HfZrO4 (space group Cmmm) by PBEsol => relative energy E_rel (reference: P21 structure) 65.10 meV atom⁻¹
Sc2Ge2Te5 (space group No. 164) by HSE03 => calculated direct band gap 0.962 eV
ZrSi3O8 (space group No. 5) by PBEsol => me* 0.68 m_e
MnP-type platinum monosilicide, +0.5% uniaxial strain along [100] by PBEsol => cell volume per atom 14.9 Å3/atom; vs experiment: unstrained PtSi (Pnma): volume 14.79 Å³/atom (diffraction)
ordered In0.2Sc0.8N (space group No. 166) by PBE (remark: without LO-TO splitting) => highest-frequency Γ mode without LO–TO splitting 625 cm-1
high quartz (silicon(IV) oxide), -1.2% biaxial strain in the (10-10) plane by PBEsol => me* 0.52 m_e; vs experiment: SiO2 (amorphous): electron mass 0.5 m_e (film, tunnelling effective mass, thermally grown thin oxide, Fowler-Nordheim tunnelling)
Hf2ZrS6, nanosheet, -1% biaxial strain in its plane by PBE => EA 5.24 eV
pyrite-type ruthenium(IV) sulfide, at 6 GPa by GLLB-SC (remark: doubtful) => hole eff. mass (directional harmonic avg.) 1.100 m_e
KO3Cl (space group No. 62) by PBE0@PBE => calculated VBM–CBM gap 8.14 eV; vs experiment: KO3Cl (P21/m): band gap 8.0 eV (reflection and photoemission yield spectra)
GeSiO4 (space group P-6m2) by LAK (remark: doubtful) => hole eff. mass (directional harmonic avg.) 2.506 m_e
CuAu-ordered copper indium ditelluride, at 2 GPa by LDA (remark: doubtful: the gap is so narrow that the bands may be crossed or inverted) => calculated VBM–CBM gap 0.04 eV; vs experiment: CuInTe2 (chalcopyrite, I-42d) at ambient pressure: band gap 0.95 eV (298 K)
ordered Sr0.5Ca0.5CuSb (space group No. 164), +2% uniaxial strain along [0001], other dimensions held by PBE (remark: doubtful) => electronic density of states near the Fermi level (within about 0.2 eV) 0.084 states/eV per atom
L10 PdZn, +2% uniaxial strain along [100], other dimensions held by MACE-MPA-0 (machine-learned potential) => lowest zone-center optical phonon frequency (negative if imaginary) 139.3 cm-1
L12 Au3Cu by PBE => mean magnitude of the group velocity on the Fermi surface 9.008 10⁵ m/s, Drude ħω_p (rms average over x, y and z) 7.187 eV, directionally averaged resistivity–mean free path product 10.34 10⁻¹⁶ Ω m²
Hf2Zr2WC5 (space group No. 166), -0.5% biaxial strain in the (0001) plane by PBEsol => εzz (z normal to the (0001) plane) 0.332 %
AgMn3F10 (space group No. 70) by PBE+U => largest on-site spin moment 3.950 μB